Within DFT-PBEsol, Te(Sb) in InAlSb2 (space group P-4m2) (substitution level 1/16) is found to have an a-axis length of 4.484 angstrom, a cell length c of 6.399 angstrom, a doped-site bond distance d_avg, averaged over the 4 nearest neighbours of 2.848 angstrom and a volume change per atom of 1.208 %.
Within DFT-r2SCAN, B3PN2 (space group Cmc2_1) is found to have an a-axis length of 8.387 angstrom, a b-axis lattice constant of 4.797 angstrom and a cell length c of 4.590 angstrom.
Ge11Si (space group P1) was studied in DFT-PBEsol, where its a-axis length equals 4.004 angstrom, its b-axis lattice constant equals 6.941 angstrom and its cell length c equals 10.57 angstrom.
Al(Hg) (next to 4 Te) in Cd2Hg2SeTe3 (space group R3m) (substitution level 1/8) was studied in DFT-r2SCAN, where its a-axis length equals 4.585 angstrom, its cell length c equals 44.45 angstrom, its doped-site bond distance d_avg, averaged over the 4 nearest neighbours equals 2.673 angstrom and its volume change per atom equals -0.350 %.
N(O) (next to 2 Zr) in Ba2ZrTiO6 (space group P4mm) (substitution level 1/24) was studied in DFT-PBE, where its a-axis length equals 5.799 angstrom, its cell length c equals 4.278 angstrom, its doped-site bond distance d_avg, averaged over the 2 nearest neighbours equals 2.161 angstrom and its volume change per atom equals 0.720 %.
Ge substituting for B in NaMgBO3 (space group C2/c) (16.7% Ge) was studied in DFT-r2SCAN, where its a-axis length equals 5.100 angstrom, its b-axis lattice constant equals 8.875 angstrom, its cell length c equals 5.541 angstrom, its doped-site bond distance d_avg, averaged over the 3 nearest neighbours equals 1.747 angstrom and its volume change per atom equals 4.905 %.
LaCu2 (space group P6/mmm) was studied in DFT-PBEsol, where its a-axis length equals 4.261 angstrom, its cell length c equals 3.768 angstrom, its ρ equals 7.455 g/cm^3, its mean NN distance equals 2.673 angstrom and its smallest interatomic separation equals 2.460 angstrom. Measurements on it find a = 4.346, c = 3.82 Å (300 K, powder X-ray diffraction).
In3Ga3As5Sb (space group Pm) was studied in DFT-PBE, where its a-axis length equals 7.434 angstrom, its b-axis lattice constant equals 4.275 angstrom and its cell length c equals 10.46 angstrom.
W(Nb) in VNbO4 (space group I4_1md) (with 16.7% tungsten) was studied in DFT-r2SCAN, where its a-axis length equals 6.626 angstrom, its cell length c equals 6.005 angstrom, its doped-site bond distance d_avg, averaged over the 6 nearest neighbours equals 1.939 angstrom and its volume change per atom equals -0.228 %.
Within DFT-PBE, ferroelectric sodium nitrite is found to have an a-axis length of 3.641 angstrom, a b-axis lattice constant of 5.475 angstrom, a cell length c of 5.608 angstrom, a ρ of 2.050 g/cm^3, a mean NN distance of 1.583 angstrom and an average bond length from Na to its 7 closest atoms of 2.539 angstrom. Experiment gives NaNO2 (Imm2) a = 3.518, b = 5.382, c = 5.535 Å (120 K, on the paper's own axes) and a density of 2.168 g/cm³ (body-centered orthorhombic).
Within DFT-r2SCAN, Se(As) in SrCu4As2 (space group R-3m) (substitution level 1/8) is found to have an a-axis length of 4.154 angstrom, a cell length c of 23.75 angstrom, a doped-site bond distance d_avg, averaged over the 4 nearest neighbours of 2.508 angstrom and a volume change per atom of 0.397 %.
Li(Mg) in MgHgS2 (space group R3m) (substitution level 1/7) was studied in DFT (LDA), where its a-axis length equals 4.029 angstrom, its cell length c equals 19.64 angstrom, its doped-site bond distance d_avg, averaged over the 4 nearest neighbours equals 2.379 angstrom and its volume change per atom equals -1.313 %.
Br substituting for S in SrS2 (space group I4/mcm) (1 in 16) was studied in DFT-r2SCAN, where its a-axis length equals 6.187 angstrom, its cell length c equals 7.688 angstrom, its average distance from the impurity site to its closest neighbour equals 2.778 angstrom and its volume change per atom equals 1.997 %.
Within DFT-r2SCAN, O(N) (next to 2 Ge and 2 Hf) in Hf3Ge3N8 (space group Imm2) (substitution level 1/16) is found to have an a-axis length of 5.955 angstrom, a b-axis lattice constant of 6.307 angstrom, a cell length c of 8.972 angstrom, a doped-site bond distance d_avg, averaged over the 4 nearest neighbours of 2.144 angstrom and a volume change per atom of 0.446 %.
PtSSe (space group P2_1/m) was studied in PBE+D3(BJ), where its a-axis length equals 4.767 angstrom, its b-axis lattice constant equals 3.676 angstrom and its cell length c equals 6.361 angstrom.
O substituting for N in Mg2SnSiN4 (space group I-4) (1 in 16) was studied in DFT-PBE, where its a-axis length equals 4.731 angstrom, its cell length c equals 8.995 angstrom, its average distance from the impurity site to its closest neighbour equals 1.717 angstrom and its volume change per atom equals 0.885 %.